First-principles data

Compound; Symmetry; System; Method; Remark; Result; observed
Al2In3P4Sb; Imm2, #44; fixed In3Al2As4Sb cell; GGA-PBEsol; doubtful: the gap is so narrow that the bands may be crossed or inverted; computed energy gap 0.1 eV; -
Al5In2Sb7; R3m, #160; -; r2SCAN0+SOC; -; cell volume per atom 30 Å³ per atom; -
Hf4AsGaN2; P-6m2, #187; -; HSE06; doubtful: it includes the strain energy of another functional's geometry; heat of formation -1.2 eV per atom; -
RhMn4Ta; F-43m, #216; -; MS0; doubtful: the average over energy may be far from the value at the Fermi level itself, and can even change the other way; density of states within about 0.2 eV of the Fermi energy 0.948 states/eV per atom; -
Al2InFe; I4/mmm, #139; -; HSE06; "doubtful; without LO-TO splitting"; highest Γ-point phonon frequency 266 1/cm; -
ZrLaBa2O6; C2/m, #12; external pressure of 12 GPa; HSE06; -; computed energy gap 0.0 eV; -
WVGe4; C2/m, #12; -; PBEsol+DMFT; -; computed energy gap 0.0 eV; -
PtIrLa; P-6m2, #187; -; GGA-PBEsol; -; "density of states within about 0.2 eV of the Fermi energy 0.320 states/eV per atom; mean magnitude of the group velocity on the Fermi surface 2.222 10⁵ m/s; Voigt–Reuss–Hill shear modulus 42.58 GPa; Young's modulus (Voigt–Reuss–Hill average) 115.6 GPa; C11 271.2 GPa; C12 189.6 GPa"; -
Pd3B; P6_322, #182; -; PET-OMAD-S (machine-learned potential); -; cell volume per atom 13 Å³ per atom; Pd3B (Pnma): volume 12.49 Å³/atom (diffraction)
SrSnS2; R-3m; on the lattice of SrPbS2; GGA-PBEsol; -; computed direct band gap 1.208 eV; -
Al6Pd4RuCo; I4/mmm, #139; -; GGA-PBEsol; -; "transverse elastic wave velocity in the polycrystal 3.129 km/s; θD^el 438.3 K"; -
Sn2V6O; P-3m1, #164; fixed Ti6Sn2O cell; GGA-PBEsol; -; density of states within about 0.2 eV of the Fermi energy 0.795 states/eV per atom; -
Ta3W6NbNi2; Immm; on the lattice of Ta3W6NbMo2; r²SCAN; without LO-TO splitting; highest Γ-point phonon frequency 235 1/cm; -
InZn2NO2; Cmc2_1, #36; -; r²SCAN; -; directionally averaged hole effective mass (harmonic mean) 0.350 m₀; -
ZnCu2SiS2Se2; Fmm2, #42; (001) in-plane biaxial strain of -3%; GGA-PBEsol; -; computed direct band gap 0.926 eV; -
A15 Mo3Si; Pm-3n, #223; -; r²SCAN; -; heat of formation -0.3 eV per atom; formation enthalpy -122 kJ/mol (molten-electrolyte EMF)
In3ZnAsTe4; P1, #1; -; r2SCAN+D3(BJ); -; heat of formation -0.5 eV per atom; -
AuCs2Cl; R-3m, #166; -; SevenNet-0 (machine-learned potential); -; lowest optical-branch frequency at the BZ center (negative for an imaginary mode) 33.02 1/cm; -
ZnSnS2; R3m, #160; (0001) in-plane biaxial strain of +1.5%; LC-ωPBE; -; computed direct band gap 5.947 eV; -
AlPS2Se2; P1, #1; -; GGA-PBEsol; -; static k value 9; -
Al5CuTi2; Cmmm, #65; -; MS2; -; computed energy gap 0.0 eV; -
PNbO4; I41/a; -; SevenNet-0 (machine-learned potential); -; bulk modulus K 110 GPa; -
Ca4AsSeSCl; I-4m2, #119; uniaxially strained by +1% along [100]; B3LYP; -; computed direct band gap 2.669 eV; -
AlInPSb; R3m, #160; (0001) in-plane biaxial strain of -3.6%; SCAN; -; computed energy gap 0.0 eV; -
AlNi2Pd; P4/mmm, #123; -; r2SCAN+SOC; -; magnetic moment per atom 0.2 μB per atom; -
GaHg3Ba2; Pmm2, #25; -; HSE06; -; "Voigt–Reuss–Hill shear modulus 14.27 GPa; Young's modulus (Voigt–Reuss–Hill average) 36.91 GPa; VRH Poisson's ratio 0.293; polycrystalline longitudinal sound velocity 2.421 km/s; transverse elastic wave velocity in the polycrystal 1.310 km/s; θD^el 137.9 K"; -
WPd3; I4/mmm; -; r2SCAN+D3(BJ)-ATM; -; cell volume per atom 15 Å³ per atom; -
Pb6STe5; C2/m, #12; -; HSE06; -; computed energy gap 1.0 eV; -
ZnTa5; P-62m, #189; -; GGA-PBEsol; -; cell volume per atom 17 Å³ per atom; -
BaSrZn2Si2; P-3m1; -; PET-OMat-S (machine-learned potential); -; cell volume per atom 26 Å³ per atom; -
Nb4Hf; Fmmm, #69; -; GGA-PBEsol; -; cell volume per atom 18 Å³ per atom; -
B2NP; Pmn2_1, #31; under +1.8% shear between [100] and [010]; HSE06; -; computed direct band gap 1.550 eV; -